Calculated properties

Mn2Co3Au3 [Pmmm] by DFT (r2SCAN) (remark: without LO-TO splitting) -> top zone-centre optical mode 238 cm-1
Hf2ScN [No. 194] by MACE-MPA-0 (machine-learned potential) -> bulk modulus B 120 GPa
MgAg2SnS4 [P-42m] by PET-OMAD-S (machine-learned potential) -> enthalpy of formation -0.54 eV/atom
TiNbRu2Co2 [Imm2] by DFT-PBEsol -> enthalpy of formation -0.19 eV/atom
SrCu2Se2 [No. 15] by DFT-PBEsol -> density 5.556 g/cm3, mean distance to the closest neighbouring atom 2.471 Å, a 4.545 Å, b lattice parameter 15.95 Å, unit-cell edge length c 6.271 Å, angle β between the conventional lattice vectors a and c 101.5 degrees
C2N2O6S2 [No. 15], at 1.5 GPa by RS-DDH -> computed band gap 6.97 eV
Ca2IrZnC [P4/mmm], at 5 GPa by DFT (LDA) -> density of states within about 0.2 eV of the Fermi energy 0.444 states/eV per atom
NOIF4 [No. 108], at 1 GPa by rev-vdW-DF2 -> computed band gap 0.90 eV
CsOsF6 [No. 166], +0.5% uniaxial strain along [1-100] by DFT-PBEsol -> cell volume per atom 18.5 Å^3/atom
G-phase MnAl12 by MACE-MPA-0 (machine-learned potential) -> cell volume per atom 15.7 Å^3/atom
ordered Cd0.5Zn0.5S0.5Se0.5 [No. 186] by Stillinger-Weber (force field) -> cell volume per atom 23.8 Å^3/atom
Ag2VCl5Br [No. 107] by DFT-PBEsol -> magnetization M 0.15 Bohr magnetons per atom
TaPtSi [Pnma] by HSE12 -> density of states within about 0.4 eV of the Fermi energy 0.357 states/eV per atom
CdGa4P4Se [No. 160], on the lattice of CdGa4As4Se by AK13 -> electron band mass 0.15 m₀
Sn4SiCGe4 [No. 1], +1% biaxial strain in the (001) plane, other dimensions held by optPBE-vdW -> computed band gap 0.00 eV
CsIO3 [R3m], -0.8% biaxial strain in the (0001) plane by BLYP -> electron band mass 0.61 m₀
AgHf2N3 [P-3m1] by BEEF-vdW (remark: without LO-TO splitting) -> top zone-centre optical mode 613 cm-1
MgNbOsAl [No. 216] by vdW-DF -> lowest Γ-point phonon frequency excluding acoustic modes (imaginary reported as negative) 156.1 cm-1
C2HgN2O2 [No. 12] by r2SCAN+D4 -> cell volume per atom 14.7 Å^3/atom
Ti2AlRuN4 [P-6m2] by DFT-PBEsol -> density of states within about 0.2 eV of the Fermi energy 0.319 states/eV per atom
AgCo4NiGa2 [No. 166] by SevenNet-l3i5 (machine-learned potential) (remark: without LO-TO splitting) -> top zone-centre optical mode 246 cm-1
FeAlSi2 [No. 63], +3% uniaxial strain along [001] by DFT-PBEsol -> density of states within about 0.2 eV of the Fermi energy 0.383 states/eV per atom, strain-induced change in total energy 8.084 meV atom⁻¹, stress along the uniaxial loading direction (positive for tension) 6.673 GPa
BaZnBiH [No. 156] by HSEsol -> computed band gap 1.06 eV
TaNb5N6 [R3] by DFT (r2SCAN) -> a 5.492 Å, unit-cell edge length c 18.06 Å, density 7.703 g/cm3, mean distance to the closest neighbouring atom 1.974 Å
Pb2MnWO6 [C2/m], spins up-up-down by DFT-PBEsol -> magnetization M 0.17 Bohr magnetons per atom
Pd7Al [No. 139], +0.8% biaxial strain in the (001) plane by MACE-MPA-0 (machine-learned potential) -> cell volume per atom 15.2 Å^3/atom
ReRu3Co2 [Amm2] by SevenNet-l3i5 (machine-learned potential) -> bulk modulus B 283 GPa
Nb5W4 [No. 139], -0.5% biaxial strain in the (001) plane by DFT-PBEsol -> cell volume per atom 16.5 Å^3/atom
Sr2NiO4 [No. 139], spins ferromagnetic by sX-LDA -> largest single-site spin moment (m_max) 1.491 μB
Hf2Ag2ZnF14 [C2/m] by SevenNet-l3i5 (machine-learned potential) -> cell volume per atom 15.0 Å^3/atom
alpha-GaAgO2 by DFT-PBEsol -> cell volume per atom 11.9 Å^3/atom; vs expt.: GaAgO2 (Pna21): volume 13.59 Å³/atom (293 K, diffraction)
Pt3NiGe4 [Pm] by PET-OMat-S (machine-learned potential) -> bulk modulus B 136 GPa